{"compound": "Mn6GaAl", "space_group": "Cmmm", "system": "+1.6% biaxial strain in the (001) plane", "method": "DFT-PBEsol", "density of states within about 0.2 eV of the Fermi level [states/eV per atom]": 0.908, "spin polarisation near the Fermi level [%]": -50.33, "largest spin moment on one atom [μB]": 2.608, "energy relative to the unstrained cell [meV/atom]": 5.337, "mean in-plane stress, positive in tension [GPa]": 4.728}
{"compound": "orthorhombic Mn2 O5 Si1", "space_group": "Cmc21, #36", "method": "PBE+U", "net moment [μB per atom]": 1.00}
{"compound": "cubic ordered Sn0.125Si0.875", "space_group": "P-43m, #215", "system": "+1% equibiaxial strain in (001), other strain components zero", "method": "DFT-HSE06", "computed smallest direct gap [eV]": 0.759}
{"compound": "orthorhombic Ba2 O6 Sc1 Ta1", "space_group": "Amm2, #38", "method": "DFT-PBE", "volume [Å³ per atom]": 14.5}
{"compound": "monoclinic Hg3 S1 Se2 Te1 Zn1", "space_group": "Pm, #6", "method": "WC", "volume [Å³ per atom]": 27.7}
{"compound": "Zr2FeAl", "space_group": "Pbcm", "method": "DFT-PBE", "largest spin moment on one atom [μB]": 1.440}
{"compound": "monoclinic ordered Hf0.5Zr0.5O2", "space_group": "Pc, #7", "system": "(100) in-plane biaxial strain of -1.5%", "method": "DFT-PBE", "volume [Å³ per atom]": 11.6}
{"compound": "trigonal ordered Al0.25Ga0.75N", "space_group": "P3m1, #156", "method": "DFT-PBEsol", "lowest optical phonon at the zone centre (negative if imaginary) [cm⁻¹]": 106.5}
{"compound": "rhombohedral Li2 O6 Sb1 Ta1", "space_group": "R3, #146", "method": "DFT (LDA)", "mean electron mass [electron masses]": 0.74}
{"compound": "tetragonal O5 W1 Zr1", "space_group": "I4mm, #107", "method": "LAK", "remark": "doubtful: it includes the strain energy of another functional's geometry", "energy of formation [eV per atom]": -2.81}
{"compound": "1T-ZrSe2", "space_group": "P-3m1", "method": "rev-vdW-DF2", "computed smallest direct gap [eV]": 1.002, "observed": "smallest direct gap 1.61 eV"}
{"compound": "hexagonal ordered W0.5Mo0.5O2", "space_group": "P-6m2, #187", "method": "DFT-PBEsol", "hole mass (harmonic mean over directions) [m_e]": 0.485}
{"compound": "trigonal ordered Mg0.5Zn0.5O", "space_group": "P3m1, #156", "system": "(0001) in-plane biaxial strain of +3%", "method": "rigid-ion Morse (force field)", "remark": "doubtful: it relaxed to a cell whose proportions differ from the given one's by over 8%", "energy relative to the unstrained cell [meV/atom]": -4.835, "mean in-plane stress, positive in tension [GPa]": -11.06}
{"compound": "cubic C3 Ge5", "space_group": "P-43m, #215", "system": "+2% uniaxial deformation along [001]", "method": "DFT (LDA)", "lowest optical phonon at the zone centre (negative if imaginary) [cm⁻¹]": 150.5}
{"compound": "Ba2BiTaO6", "space_group": "R-3", "system": "+2% uniaxial strain along [1-100]", "method": "DFT-PBE", "remark": "doubtful: the cells may differ in a second way, such as a distortion that only some of them made, so their differences needn't come from the stated change", "hole mass (harmonic mean over directions) [m_e]": 0.442, "energy relative to the unstrained cell [meV/atom]": 1.377, "uniaxial stress, positive in tension [GPa]": 2.422}
{"compound": "monoclinic Co1 Pd1 Si2", "space_group": "P21, #4", "system": "in the unit cell of CoNiSi2", "method": "DFT-PBE", "mean distance to the nearest neighbour [Å]": 2.321, "mean distance from the Pd site to its 13 nearest neighbours [Å]": 2.571}
{"compound": "hexagonal Bi5 Pb1", "space_group": "P-62m, #189", "system": "at 6 gigapascals", "method": "DFT-r2SCAN", "volume [Å³ per atom]": 28.5}
{"compound": "monoclinic In1 N3 Sc1 Y1", "space_group": "Cm, #8", "method": "mBJ", "hole mass (harmonic mean over directions) [m_e]": 0.573}
{"compound": "tetragonal scandium(III) phosphate (ScPO4)", "space_group": "I-4, #82", "method": "DFT-r2SCAN", "computed band gap [eV]": 5.79, "observed": "ScPO4 (I41/amd): band gap 7.2 eV"}
{"compound": "orthorhombic Ag1 Lu1 Se2", "space_group": "P212121, #19", "method": "DFT-HSE06", "computed band gap [eV]": 2.11}
{"compound": "NiAs-type platinum monobismuthide", "method": "SCAN", "energy of formation [eV per atom]": -0.32}
{"compound": "monoclinic Be1 Cd4 Se2 Te3", "space_group": "Cm, #8", "system": "+2% uniaxial deformation along [001]", "method": "HSE06@PBE", "computed smallest direct gap [eV]": 1.258}
{"compound": "rhombohedral Ag7 Na1 O4", "space_group": "R-3m, #166", "method": "MACE-MPA-0 (machine-learned potential)", "elastic constant C44 [GPa]": 4.36, "Poisson's ratio (Hill average)": 0.470, "longitudinal speed of sound in a polycrystal [km/s]": 3.047, "transverse speed of sound in a polycrystal [km/s]": 0.730, "elastic Debye temperature [K]": 92.87}
{"compound": "tetragonal ordered W0.5Mo0.5O3", "space_group": "P4/nmm, #129", "system": "P4/nmm-type order, 100% pairs of dissimilar atoms", "method": "DFT-PBEsol", "lattice constant a [Å]": 5.287, "lattice constant c [Å]": 7.977, "density [g/cm³]": 5.596, "mean distance to the nearest neighbour [Å]": 1.810}
{"compound": "cubic Hf1 Zn2", "space_group": "Fd-3m, #227", "system": "in the unit cell of HfCo2", "method": "DFT-r2SCAN", "density of states within about 0.2 eV of the Fermi level [states/eV per atom]": 1.000, "shear modulus (Hill average) [GPa]": 100.8, "Young's modulus (Hill average) [GPa]": 264.6, "elastic constant C11 [GPa]": 374.7, "elastic constant C12 [GPa]": 164.6, "elastic constant C44 [GPa]": 98.07}
{"compound": "rhombohedral As1 Ga2 In3 P4", "space_group": "R3m, #160", "system": "-0.75% uniaxial deformation along [0001]", "method": "rev-vdW-DF2", "computed band gap [eV]": 0.22}
{"compound": "rhombohedral C1 Hf2 N3 Ti2", "space_group": "R-3m, #166", "system": "in the unit cell of Hf2Zr2CN3", "method": "DFT-PBEsol", "density of states within about 0.2 eV of the Fermi level [states/eV per atom]": 0.354}
{"compound": "hexagonal manganous sulfide (MnS)", "space_group": "P63/mmc, #194", "system": "at 7.5 gigapascals", "method": "DFT-PBEsol", "net moment [μB per atom]": 0.00}
{"compound": "alpha-caesium chloride", "space_group": "Pm-3m, #221", "method": "PBEsol+D3(BJ)", "volume [Å³ per atom]": 31.7, "observed": "volume 35.04 Å³/atom (diffraction)"}
{"compound": "monoclinic Cd1 Mg1 O4 Sn2", "space_group": "Pm, #6", "system": "at 8 gigapascals", "method": "DFT (LDA)", "computed band gap [eV]": 0.30}
{"compound": "rhombohedral ordered Sc0.75In0.25N", "space_group": "R-3m, #166", "method": "DFT-PBEsol", "hole mass (harmonic mean over directions) [m_e]": 0.387}
{"compound": "monoclinic C6 Hf2 Nb1 Ta3", "space_group": "Pm, #6", "method": "DFT-PBEsol", "density of states within about 0.4 eV of the Fermi level [states/eV per atom]": 0.282}